How well do first-principles methods describe chalcopyrite-type LiPN2?

### Volume
| source | value | notes |
|---|---|---|
| measured | 9.31 Å³/atom | diffraction |
| r²SCANh | 9.22 Å³/atom | calculated |
| HSE06 | 9.23 Å³/atom | calculated |
| AM05 | 9.346 Å³/atom | calculated |
| PET-OMat-S (machine-learned potential) | 9.478 Å³/atom | calculated |
| HSEsol | 9.11 Å³/atom | calculated |
| PET-MAD-S 1.6 (machine-learned potential) | 9.275 Å³/atom | calculated |
| LDA | 9.059 Å³/atom | calculated |
| PET-OMat-S+D3(BJ) (machine-learned potential) | 9.149 Å³/atom | calculated |
| PBEsol | 9.299 Å³/atom | calculated |
| HSE06+D3 | 8.93 Å³/atom | calculated |
| r2SCAN | 9.29 Å³/atom | calculated |
| PBE | 9.51 Å³/atom | calculated |
| r²SCAN+rVV10 | 9.23 Å³/atom | calculated |
| AFQMC on the volume (with the RPA's size correction) | 9.25 Å³/atom | calculated |

### Lattice constant a
| source | value | notes |
|---|---|---|
| measured | 4.566 Å | tetragonal |
| measured | 4.575 Å | quoted from Schnick and Luecke |
| measured | 4.567 Å | chalcopyrite |
| PBE | 4.56 Å | calculated |
| PBEsol | 4.532 Å | calculated |

### Lattice constant c
| source | value | notes |
|---|---|---|
| measured | 7.118 Å | - |
| measured | 7.145 Å | tetragonal |
| PBEsol | 7.257 Å | calculated |
| PBE | 7.322 Å | calculated |